Calculated properties

According to r²SCAN, Re$_{5}$Os$_{2}$B$_{4}$ in R$\bar{3}$m, No. 166 has a volumetric mass density of 17.61 g/cm³, a cohesive energy (E$_{coh}$) of 7.35 eV per atom and a DOS at the Fermi level of 0.413 per eV per atom.

At the r²SCAN level, GdLuGe in Pnma, No. 62 shows an average volume per atom of 25.0 Å3/atom.

According to r²SCAN, Be5CN2 in P63mc has an average volume per atom of 6.8 Å3/atom.

According to r²SCAN+rVV10, Sb$_{2}$C$_{6}$AsF$_{9}$ in Pm, No. 6 has a volumetric mass density of 3.76 g/cm³, an E$_{compound}$ − E$_{competing}$ phases of 30 meV atom⁻¹ and a cohesive energy (E$_{coh}$) of 5.09 eV per atom.

At the r²SCAN level, TiCuAl in Cmcm, No. 63 shows a volumetric mass density of 5.31 g/cm³, an E$_{compound}$ − E$_{competing}$ phases of -31 meV atom⁻¹, a cohesive energy (E$_{coh}$) of 4.46 eV per atom and a DOS at the Fermi level of 0.45 per eV per atom.

At the r²SCAN level, Li$_{3}$ZrZn$_{4}$ in I$\bar{4}$2d, No. 122 shows a volumetric mass density of 5.17 g/cm³, an E$_{compound}$ − E$_{competing}$ phases of 59 meV atom⁻¹, a cohesive energy (E$_{coh}$) of 2.23 eV per atom and a DOS at the Fermi level of 0.44 per eV per atom.

In the lab, SrAu2In2 (Pnma) shows a volume of 24.10 Å³/atom (273 K, diffraction). According to r²SCAN, SrAu$_{2}$In$_{2}$ in Pnma, No. 62 has an average volume per atom of 24.8 Å3/atom.

According to r²SCAN+U, Ni3TeO6 in P1 (remark: the magnetic order is undecided) has a total magnetic moment per atom of 0.05 μB per atom.

According to r²SCAN+rVV10, TlSb4F13 in I-4 has a volumetric mass density of 5.44 g/cm³, an E$_{compound}$ − E$_{competing}$ phases of -17 meV atom⁻¹ and a cohesive energy (E$_{coh}$) of 3.87 eV per atom.

At the r²SCAN+rVV10 level, BeAlB in F$\bar{4}$3m, No. 216 shows a total magnetic moment per atom of 0.00 μB per atom.

According to r²SCAN, K$_{2}$Na$_{4}$Te$_{3}$ in I4/mmm, No. 139 has an average volume per atom of 34.1 Å3/atom.

In the lab, Fe2Mo3O8 (P63mc) shows a density of 6.02 g/cm³ (kamiokite, X-ray density from cell). According to r²SCAN+U, kamiokite (Fe$_{2}$Mo$_{3}$O$_{8}$) has a volumetric mass density of 5.98 g/cm³ and an E$_{compound}$ − E$_{competing}$ phases of 94 meV atom⁻¹.

At the GGA-PBE level, TaWAl in P3m1 shows an average volume per atom of 16.6 Å3/atom.

Measurements on CaB2O4 (calciborite, Pccn) find a density of 2.88 g/cm³ (directly measured, natural mineral). At the r²SCAN level, CaB2O4 in C2 shows a volumetric mass density of 3.32 g/cm³, an E$_{compound}$ − E$_{competing}$ phases of 48 meV atom⁻¹ and a cohesive energy (E$_{coh}$) of 6.58 eV per atom.

According to r²SCAN+rVV10, BiPtS in C2/c has a volumetric mass density of 10.00 g/cm³, an E$_{compound}$ − E$_{competing}$ phases of 243 meV atom⁻¹ and a cohesive energy (E$_{coh}$) of 4.08 eV per atom.

According to r²SCAN+U, KTiF$_{4}$ in Amm2, No. 38 has an average volume per atom of 16.4 Å3/atom.

According to HSEsol, Li$_{4}$Sn$_{3}$Se$_{5}$ in R$\bar{3}$m, No. 166 has a calculated E$_{g}$ (direct) of 0.52 eV, a volumetric mass density of 4.87 g/cm³ and an E$_{compound}$ − E$_{competing}$ phases of 44 meV atom⁻¹.

According to r²SCAN, ZrIrP in Imm2, No. 44 has a volumetric mass density of 10.71 g/cm³, an E$_{compound}$ − E$_{competing}$ phases of 10 meV atom⁻¹, a cohesive energy (E$_{coh}$) of 6.65 eV per atom and a DOS at the Fermi level of 0.29 per eV per atom.

At the r²SCAN level, Li$_{6}$CoO$_{4}$ in P4$_{2}$/nmc, No. 137 (remark: the magnetic order is undecided) shows a total magnetic moment per atom of 0.27 μB per atom.

According to r²SCAN+rVV10, LiBa$_{6}$SbN$_{2}$ in P$\bar{6}$m2, No. 187 has an average volume per atom of 34.9 Å3/atom.

According to GGA-PBE, half-Heusler yttrium platinum bismuthide has a volumetric mass density of 10.66 g/cm³, an E$_{compound}$ − E$_{competing}$ phases of -160 meV atom⁻¹, a cohesive energy (E$_{coh}$) of 5.13 eV per atom and a DOS at the Fermi level of 0.03 per eV per atom.

According to HSE, RbAgI$_{2}$ in Cmcm, No. 63 has a calculated E$_{g}$ (direct) of 3.12 eV.

According to r²SCAN, KTi₄CO₄ in R3̄m (spin polarization neglected) has an average volume per atom of 10.8 Å3/atom.

According to GGA-PBE, Ni$_{11}$P$_{2}$ in C2/m, No. 12 has an average volume per atom of 11.0 Å3/atom.